At the rev-vdW-DF2 level, RhGe (Pnma) shows a cell length a of 5.677 Å, a lattice constant b of 3.349 Å and a length of lattice vector c of 6.422 Å. When it is measured, a = 5.704, b = 3.215, c = 6.504 Å (orthorhombic MnP-type, Pnma setting, single crystal X-ray diffraction, on the paper's own axes).

At the PBE+D3 level, TaBiO4 (Pnna) shows a cell volume per atom of 14.0 A^3/atom. When it is measured, the volume is 13.72 Å³/atom (diffraction).